DFT results

Within r2SCAN+U+rVV10, LiNiCl4 in P-1 is found to have a heat of formation of -1.1 eV per atom.
BiCmCl₆ in C2 was studied in r2SCAN+rVV10, where its total magnetic moment equals 7 μB per formula unit and its magnetic polarization J equals 0.33 T.
A vacant fluorine site in apatite-type Sr₅V₃O₁₂F (growth conditions giving the lowest defect formation energy) was studied in r2SCAN with HSE06 band edges (remark: further charges may be stable), where its formation energy at the VBM for charge state +1 equals -3.90 eV and its formation energy at the VBM for charge state 0 equals 0.79 eV.
In experiments on La (P63/mmc), the work function is 3.5 eV (photoelectric measurement). The (111) surface plane of fcc La (top layer La, then La) was studied in r²SCAN, where its E_vac − EF equals 3.2 eV.
Within r2SCAN with HSE06 band edges, a tantalum-on-zinc antisite in trirutile ZnTa₂O₆ (growth conditions giving the lowest defect formation energy) is found to have a formation energy (EF = Eg/2) of -3.09 eV.
Co on Zn's site in Zn2MoO4(TeO3) in P21 (site 2a at 0.02 0 0.26) was studied in r2SCAN with HSE06 band edges, where its E_ZPL (electron capture, initial charge +1) equals 3.10 eV, its Franck–Condon shift for electron capture at charge +1 equals 0.69 eV, its ⟨ħω⟩ (e⁻ capture, initial q = +1) equals 72 meV, its lower limit of the Huang-Rhys parameter for electron capture at q = +1 equals 9.7, its classical ΔEb for nonradiative electron capture at charge +1 equals 2.08 eV and its vertical emission energy for radiative electron capture by the +1 state equals 2.41 eV.
A vacant tin site in silver magnesium tin selenide Ag₂MgSnSe₄ in I4̄ (growth conditions giving the lowest defect formation energy) was studied in r2SCAN+rVV10 with HSE06 band edges (remark: further charges may be stable), where its formation energy at the VBM for charge state +2 equals 1.77 eV, its formation energy at the VBM for charge state +1 equals 2.13 eV, its formation energy at the VBM for charge state 0 equals 2.99 eV, its formation energy at the VBM for charge state -1 equals 3.81 eV, its formation energy at the VBM for charge state -2 equals 5.13 eV and its formation energy at the VBM for charge state -3 equals 6.71 eV.
Within r2SCAN+rVV10 on a learned potential's paths, Sb migration by the vacancy mechanism in In3GaSb4 in P-43m (charge: -3, path: the easiest) is found to have an activation energy for migration of 1.82 eV.
Within r2SCAN+U, the (010) surface of MnSiO3 in C2/c (ending in MnO2 over Mn) is found to have a sphere-integrated magnetic moment of the topmost manganese atoms of 3.90 Bohr magnetons.
Within r²SCAN, the (101) surface plane of ThCr2Si2-type BaCo₂As₂ (top layer half a layer of Ba, then Co) is found to have a Δz of surface Ba (positive away from the slab center) of -0.18 angstrom.
Within r²SCAN, the (100) surface plane of LaNi₂AsN in Cmcm (top layer LaNi₂AsN, then LaNi₂AsN) is found to have a Δz of surface Ni (positive away from the slab center) of -0.22 angstrom, a Δz of surface As (positive away from the slab center) of 0.18 angstrom, a Δz of surface La (positive away from the slab center) of -0.13 angstrom and a Δz of surface N (positive away from the slab center) of -0.15 angstrom.
Magnesium incorporated on the lutetium sublattice in lutetium tungsten oxide Lu₂WO₆ in P2₁2₁2₁ (Wyckoff position 4a (0.01, 0.1, 0.47)) was studied in r2SCAN with HSE06 band edges, where its number of unpaired electrons in the +1 charge state equals 0.00, its number of unpaired electrons in the 0 charge state equals 1 and its number of unpaired electrons in the -1 charge state equals 0.00.
Within r²SCAN, the (001) surface plane of La-Ni-Rh compound La₂NiRh₂ in Cmce (top layer half a layer of Ni, then La) is found to have a scalar surface stress ½ Tr f (positive if tensile) of 2.0 N/m.
The (10-14) surface of TlPrTe2 in R-3m (ending in Te over TlPr, from the bulk band edges) was studied in HSE06 (remark: 4f levels left out), where its electron affinity χ equals 3.2 eV.
Within r²SCAN, a neutral vacant strontium site in Sr₂Ti₂Sb₂OF₂ in I4/mmm (Sr-rich) is found to have a defect formation energy (no ionic relaxation) of 5.06 eV and a change in total magnetic moment of 0.0 Bohr magnetons.
A defect pair of a silicon self-interstitial and zinc on a lattice site in c-Si was studied in HSE06 (remark: Zn_Si–Si_i(+2) has rearranged away from the named sites; shallow levels aren't counted), where its highest stable charge state q_max equals 2 e.